DFT results

According to vdW-DF-cx, trigonal BaGa2H2 in P-3m1 (-3% [0001] uniaxial strain) has a density of states within about 0.2 eV of the Fermi level of 0.038 states/eV per atom, an energy relative to the unstrained cell of 2.611 meV/atom and a uniaxial stress, positive in tension of -1.651 GPa.

At the SevenNet-l3i5 (machine-learned potential) level, monoclinic ordered In0.6Ga0.4As0.4Sb0.6 in Cm (+1.5% [100] uniaxial strain) shows a volume of 31.2 Å³/atom.

According to GGA-PBE, Li2TiF6 in P42/mnm has a volume of 11.1 Å³/atom. In the lab, Li2TiF6 (P42/mnm) shows a volume of 10.64 Å³/atom (diffraction).

According to revTPSS, Mn2P in P-62m (spins ferromagnetic) has an energy of formation of -0.59 eV/atom.

According to PBEsol0, orthorhombic K2CuAs in Cmcm has a theoretical smallest direct gap of 2.487 eV.

According to r²SCAN, tetragonal Ir2NiSi6 in I4/mmm has a density of states within about 0.2 eV of the Fermi level of 0.249 states/eV per atom.

At the rigid-ion Morse (force field) level, stishovite (silica) in P42/mnm (pressure: 4 GPa) shows a volume of 8.2 Å³/atom. In experiments on SiO2 (P42/mnm) at ambient pressure, the volume is 7.75 Å³/atom (diffraction).

According to MACE-MPA-0 (machine-learned potential), YSiGeNbS8 in I-4m2 has a volume of 22.5 Å³/atom.

At the r²SCAN level, TaAg in P4/nmm (+1.5% shear strain between [110] and [001]) shows a theoretical band gap of 0.00 eV.

According to revPBE, In4AlN3P2 in R3m has a volume of 19.2 Å³/atom.

According to GGA-PBEsol, trigonal Hf5MoC4 in P-3m1 (pressure: 8 GPa) has a lattice constant a of 3.179 Å, a lattice constant c of 15.69 Å, a density of 12.54 g/cm³, a mean distance to the nearest neighbour of 2.181 Å, a shortest distance from C to its first shell of neighbours of 2.158 Å and a longest distance from C to its first shell of neighbours of 2.289 Å.

According to GGA-PBEsol, orthorhombic ordered PbZr0.5Ti0.5O3 in Pmm2 (remark: doubtful) has a mean electron mass of 0.99 m_e.

According to GGA-PBE, trigonal Ga5AlAs6 in P3m1 (-0.8% [1-100] uniaxial strain) has a theoretical band gap of 0.31 eV.

At the revPBE level, trigonal ordered WTaS0.5Se3.5 in P3m1 shows a density of states within about 0.4 eV of the Fermi level of 0.359 states/eV per atom.

At the PBE+U level, tetragonal LiYCo2F8 in I422 shows a largest spin moment on one atom of 2.800 μB.

At the SevenNet-l3i5 (machine-learned potential) level, Si2GeO6 in C222 (+2.4% biaxial strain in the (100) plane, other dimensions held) shows an energy relative to the unstrained cell of 13.16 meV/atom and a mean in-plane stress, positive in tension of 5.710 GPa.

According to rev-vdW-DF2, scacchite (manganese(II) chloride) in R-3m (remark: not the ground state) has a theoretical band gap of 1.42 eV.

According to SCAN, cubic ordered Hf0.5Zr0.5 in Pm-3m has a theoretical band gap of 0.00 eV.

At the GGA-PBEsol level, trigonal ordered CuAl0.5Ga0.5O2 in P-31m shows an energy of formation of -1.75 eV/atom.

According to WC, tetragonal LaFe2Si2 in I4/mmm has a density of states within about 0.2 eV of the Fermi level of 0.685 states/eV per atom.

At the revPBE level, cubic CO2 (carbon dioxide) in Fd-3m shows a volume of 10.8 Å³/atom. When CO2 (Pa-3) is measured, the volume is 14.82 Å³/atom (150 K, diffraction).

At the PET-OMat-S (machine-learned potential) level, monoclinic ordered WGe0.5Si1.5 in P2/m (remark: without LO-TO splitting) shows a top optical phonon of 406 cm-1.

At the GGA-PBEsol level, scandium aluminate perovskite (+3% [001] uniaxial strain) shows a lattice constant a of 5.195 Å, a lattice constant b of 7.143 Å, a lattice constant c of 5.073 Å, a density of 4.232 g/cm³, a mean distance to the nearest neighbour of 1.943 Å and a shortest distance from Al to its first shell of neighbours of 1.903 Å. Experiment gives ScAlO3 (Pnma) a = 5.231, b = 7.2, c = 4.936 Å (293 K, diffraction, on the paper's own axes). Experiment gives unstrained ScAlO3 (perovskite, Pnma) a density of 4.28 g/cm³.

At the r2SCAN+rVV10 level, ilmenite-type magnesium metagermanate shows a shear modulus (Hill average) of 109.9 GPa, a Young's modulus (Hill average) of 276.9 GPa, an elastic constant C11 of 388.0 GPa, an elastic constant C12 of 147.7 GPa and an elastic constant C13 of 90.48 GPa.

At the PBE+D3(BJ) level, trigonal InAl5N3As3 in P3m1 (pressure: 4 GPa) shows a lattice constant a of 3.211 Å, a lattice constant c of 20.85 Å, a density of 4.607 g/cm³, a mean distance to the nearest neighbour of 2.068 Å, a shortest distance from Al to its first shell of neighbours of 1.834 Å and a longest distance from Al to its first shell of neighbours of 1.964 Å.

At the rev-vdW-DF2 level, β-SnSe in Cmcm (+1.6% uniaxial strain along [001]) shows an energy relative to the unstrained cell of 1.114 meV/atom and a uniaxial stress, positive in tension of 0.852 GPa.

According to LDA, C54-titanium disilicide ((001) biaxial strain, ε = -2%) (remark: doubtful) has an energy relative to the unstrained cell of 13.18 meV/atom.

According to SevenNet-0 (machine-learned potential), hexagonal Li2GaBC2 in P-6m2 has an energy of formation of 0.30 eV/atom.

At the PET-OMat-S (machine-learned potential) level, orthorhombic PtPd3Ni2Si3 in Amm2 (+3% [100] uniaxial strain) shows an energy relative to the unstrained cell of 2.916 meV/atom and a uniaxial stress, positive in tension of 2.691 GPa.

At the LDA level, hexagonal PbZnS2 in P-6m2 shows a mean electron mass of 0.20 m_e.

According to revPBE, orthorhombic TaSiCSn in Pmm2 has a density of states within about 0.2 eV of the Fermi level of 0.566 states/eV per atom and a mean Fermi velocity of 3.620 10⁵ m/s.

According to r²SCAN, orthorhombic Co4Ni3Cu in Pmmm (pressure: 4 GPa) has a net moment of 1.17 μB/atom.